Computed values

Task: estimate the MACE-MPA-0 (machine-learned potential) result for HfN4Ti2V (R3m) (under biaxial strain of -1.5% in the (0001) plane).
Answer: E(ε) − E(0) 5.505 meV atom⁻¹ and mean biaxial stress (tension positive) -5.906 GPa

Q: What does DFT (r2SCAN) give for AuS2Sc (R-3m)?
A: The ρ_calc is 6.589 g/cm³, the average nearest-neighbor distance is 2.649 Å, the lattice constant a is 3.828 Å, the cell parameter along the c axis is 18.24 Å and the average S-site bond length (6 nearest neighbors) is 2.684 Å.

Task: estimate the hybrid DFT (HSE06) result for CdPb3Te4 (R-3m) (under biaxial strain of +1.2% in the (0001) plane).
Answer: strain along the (0001) plane normal -1.245 %

Task: estimate the r²SCAN0 result for CdK2Si (Cmcm).
Answer: theoretical band gap 1.17 eV

Task: estimate the hybrid DFT (HSE06) result for ScInAl2N4 (Cmmm) (at 1.5 GPa).
Answer: lattice constant a 6.127 Å, unit cell dimension b 8.672 Å, cell parameter along the c axis 3.085 Å, ρ_calc 5.466 g/cm³, average nearest-neighbor distance 2.157 Å and min. Al–1NN distance 2.168 Å

Q: What does hybrid DFT (HSE06) give for As6Cu4N12O (I-43m) (under an applied pressure of 9 GPa)?
A: The maximum site-projected spin moment is 0.550 Bohr magnetons.

Task: estimate the DFT (r2SCAN) result for AlRu6Si (P4/mmm).
Answer: volume 13.5 Å³ per atom

Q: What does hybrid DFT (HSE06) give for B2SSbZr4 (P-6m2)?
A: The density of states N(E) averaged over approximately EF ± 0.2 eV is 0.316 states/eV per atom.

Q: What does DFT-PBEsol give for PbTi2SnO6 (Amm2) (-1.5% uniaxial strain along [100])?
A: The theoretical direct gap Eg,dir is 1.208 eV.

Task: estimate the DFT (LDA) result for Cl6CoNi (P-31m) (+2% [0001] uniaxial strain).
Answer: net spin moment 0.13 μ_B/atom

Task: estimate the MEAM (force field) result for FeCoNi3 (R3m).
Answer: volume 11.2 Å³ per atom

Task: estimate the SevenNet-0 (machine-learned potential) result for KNaO6Ta2 (Amm2) (under biaxial strain of +3% in the (100) plane).
Answer: E(ε) − E(0) 15.95 meV atom⁻¹ and mean biaxial stress (tension positive) 5.795 GPa

Task: estimate the DFT (LDA) result for L12 Pt3In (Pm-3m) (-0.8% uniaxial strain along [110]).
Answer: volume 15.6 Å³ per atom
Experiment gives unstrained Pt3In (Pm-3m) a volume of 15.86 Å³/atom (diffraction).

Task: estimate the SevenNet-l3i5 (machine-learned potential) result for In7Ti (Fm-3m) (remark: without LO-TO splitting).
Answer: highest phonon wavenumber at q = 0 (without LO–TO splitting) 104 1/cm

Task: estimate the OFR2 result for Se4SnZn2 (I-4).
Answer: average electron effective mass 0.14 m₀

Q: What does r²SCAN+rVV10 give for C5SiSn4 (R3m)?
A: The theoretical band gap is 0.00 eV.

Q: What does rVV10 give for C4H6N2S2Sn (Pmmn) (at 4 GPa)?
A: The volume is 11.6 Å³ per atom.
Measurements on C4H6N2S2Sn (Pmmn) at ambient pressure find a volume of 13.92 Å³/atom (174 K, diffraction).

Q: What does DFT-PBEsol give for BGa3P2Sb2 (Cm) (shear strain of +1.5% between the [100] and [010] directions)?
A: The density of states N(E) averaged over approximately EF ± 0.2 eV is 0.082 states/eV per atom, the E(ε) − E(0) is 0.686 meV atom⁻¹ and the shear component of the stress tensor is 0.649 GPa.

Task: estimate the DFT-PBEsol result for LaAg7O12 (Im-3).
Answer: density of states N(E) averaged over approximately EF ± 0.4 eV 0.340 states/eV per atom

Q: What does SG4 give for As3Mo12P (Fm-3)?
A: The E_form is -0.13 eV/atom.

Task: estimate the r²SCAN+rVV10 result for SeSn2Te (Cm).
Answer: average electron effective mass 0.18 m₀

Task: estimate the DFT (LDA) result for O6Ru2V (Cmmm) (remark: doubtful: it includes the strain energy of another functional's geometry).
Answer: E_form -1.94 eV/atom

Q: What does r²SCAN+SOC give for NbAu5 (Cmmm) (-1% biaxial strain in the (001) plane)?
A: The volume is 17.4 Å³ per atom.

Q: What does WC give for AlHf2O (P6_3/mmc)?
A: The elastic tensor component C33 is 235.8 GPa, the elastic tensor component C44 is 104.0 GPa, the Voigt-Reuss-Hill Poisson ratio ν_VRH is 0.264, the polycrystalline longitudinal sound velocity is 5.048 km/s, the shear sound speed (polycrystalline) is 2.857 km/s and the Debye characteristic temperature from elastic data is 381.4 K.